AlBAs2 in R3m (+0.8% biaxial strain in the (0001) plane) was studied in PBEsol, where its shear sound speed (polycrystalline) equals 3.718 km s⁻¹ and its Debye temperature (elastic) equals 464.0 K.
CuAu-type NbIr was studied in optB86b-vdW, where its electronic density of states near the Fermi level (within about 0.2 eV) equals 0.818 states/eV per atom, its average Fermi velocity equals 6.144 10⁵ m/s, its Hill shear modulus equals 114.0 GPa, its isotropic Young's modulus in the Voigt–Reuss–Hill (VRH) scheme equals 300.1 GPa, its elastic stiffness c11 equals 458.7 GPa and its elastic stiffness c12 equals 145.6 GPa. In experiments on it, the Young's modulus is 268 GPa (L1_0).
Within PBEsol+D3, cubic SrF2 in Fm-3m (remark: without LO-TO splitting) is found to have a highest-frequency Γ mode without LO–TO splitting of 285 cm^-1. In the lab, it shows a highest zone-centre phonon of 383 cm⁻¹ (fluorite, 300 K).
cubic BAs (+1.5% biaxial strain in the (001) plane) was studied in PET-OMat-S (machine-learned potential), where its directionally averaged lattice thermal conductivity κL at 300 K equals 961.8 W/mK, its 300 K lattice thermal conductivity (LTC) transverse to the c axis equals 972.5 W/mK, its κL along the c axis at 300 K equals 940.4 W/mK and its average lattice thermal conductivity of the isotopically pure crystal at 300 K equals 1083 W/mK. Experimentally, unstrained BAs (F-43m) has a thermal conductivity of 1000 W/(m K) and a thermal conductivity of 2400 W/(m K) (295 K, nanosecond TDTR with no transducer).
Within PBEsol, zinc-blende AlP in F-43m is found to have a mass per unit volume of 2.353 g cm⁻³, a ⟨dNN⟩ of 2.368 Å, an a-axis length of 5.469 Å and an average distance from the Al site to its 4 nearest neighbors of 2.368 Å. When it is measured, the density is 2.4 g/cm³ (cubic, 300 K) and a = 5.451 Å (cubic).
CaC2-I in I4/mmm (+0.5% uniaxial strain along [110]) was studied in r2SCAN, where its computed bandgap energy equals 1.69 eV.
HfIr3 in Pm-3m was studied in LAK, where its electronic density of states near the Fermi level (within about 0.2 eV) equals 0.671 states/eV per atom and its average Fermi velocity equals 4.804 10⁵ m/s.
Within PBEsol, GaAl2P2Sb in P3m1 (+3% uniaxial strain along [0001], other dimensions held) is found to have a ⟨dNN⟩ of 2.440 Å, a shortest bond length from P to its first coordination sphere of 2.392 Å and a maximum first-shell bond length around phosphorus of 2.443 Å.
Within PBEsol, GaAl2PSb2 in Cm is found to have a speed of sound (longitudinal, polycrystalline) of 5.024 km s⁻¹, a shear sound speed (polycrystalline) of 2.833 km s⁻¹ and a Debye temperature (elastic) of 317.6 K.
RhCuAl in F-43m was studied in LDA, where its formation enthalpy equals -0.10 eV atom⁻¹.
Within PBEsol, InAlPAs in P3m1 (+2.4% biaxial strain in the (0001) plane) is found to have a volume per atom of 25.0 A^3/atom.
Within r2SCAN, B2 TiRu in Pm-3m is found to have an electron-phonon coupling constant λ of 0.130 and a mean free path of electrons at 300 K of 37.00 nm.